Crystal  Space group  Case  Theory  Remark  Result  measured
hexagonal MnS$_2$  P6$_3$mc  -1.2% biaxial strain in the (0001) plane  optPBE-vdW  doubtful  energy relative to the unstrained cell 1.874 meV/atom  -
hexagonal MnRuGe  P6$_3$/mmc  -  LDA  -  energy of formation -0.07 eV/atom  -
trigonal KV$_2$Br$_6$  P$\bar{3}$1m  spins ferromagnetic  r²SCAN  -  lattice constant a 6.734 Å; lattice constant c 7.204 Å; density 3.641 g/cm³; mean distance to the nearest neighbour 2.666 Å  -
cubic Ba$_2$CdSeO$_6$  Fm$\bar{3}$m  -  PET-OMat-S (machine-learned potential)  -  volume 14.3 Å³/atom  -
orthorhombic CBr$_2$Se$_4$  Pna2$_1$  +1.5% uniaxial strain along [010]  rVV10  doubtful: it relaxed to a cell whose proportions differ from the given one's by over 8%  volume 27.2 Å³/atom  unstrained CBr2Se4 (Pna21): volume 26.82 Å³/atom (diffraction)
ZnSnAsP  I212121  +1.2% uniaxial strain along [100]  evGW@r2SCAN  -  computed band gap 1.12 eV  -
tetragonal SrEu$_4$Mg  P4/mmm  on the lattice of SrCa4Mg  PBEsol  -  bulk modulus 15 GPa  -
chalcopyrite MgSiAs$_2$  -  +0.75% shear strain between [100] and [001]  GW (G0W0@r2SCAN)  -  onset of strong absorption (10 per μm) 2.957 eV; reflectance at 589 nm 28.18 %; refractive index at 589 nm 3.264; extinction coefficient at 589 nm 0.001; refractive index at 193 nm 1.777; extinction coefficient at 193 nm 2.443  -